Simulation summary

Crystal; Symmetry; experimental value; Method; Remark; Bulk modulus [GPa]
Ag2FBr; P4/nmm; -; PBE+D3; doubtful: the cell is unstable against strain in DFT; 44
trigonal GaInN2; P3m1, #156; -; CHGNet 0.3.0 (machine-learned potential); -; 127
CrMnS2; Imm2; -; MACE-MPA-0 (machine-learned potential); -; 44
cubic HfAs; Fm-3m, #225; -; GGA-PBE; -; 127
orthorhombic Ga4P3As; Amm2, #38; -; GFN1-xTB (tight binding); -; 66
L12-ordered AgCu3; -; -; PET-OMat-S (machine-learned potential); -; 123
hexagonal Nb3Te4; P63/m, #176; bulk modulus = 70 GPa (synchrotron powder X-ray diffraction in a diamond anvil cell); PET-MAD-S 1.6 (machine-learned potential); -; 54
rock-salt CdTe; Fm-3m; bulk modulus = 68.7 GPa (6-coordinate, high-pressure phase); GGA-PBEsol; -; 57